First-principles data

compound & space group & system & experimental value & method & result \\
\hline
delafossite cuprous aluminate & R-3m & under biaxial strain of +2.4% in the (0001) plane & unstrained CuAlO2 (R-3m): electronic permittivity = 3.6 (single crystal, along c, refractive index from interference fringes) & DFT (PBE) & minimum optical phonon frequency ω_min at the Γ point (imaginary modes negative) 151.8 cm^-1; average high-frequency dielectric constant 5.370; orientationally averaged refractive index in the long-wavelength limit 2.317; Δn (ne − no) -0.289 \\
CdGa2S4 & Fd-3m & on the lattice of CdIn2S4 & - & DFT (PBEsol) & minimum optical phonon frequency ω_min at the Γ point (imaginary modes negative) 62.01 cm^-1; Δn (ne − no) 0.000 \\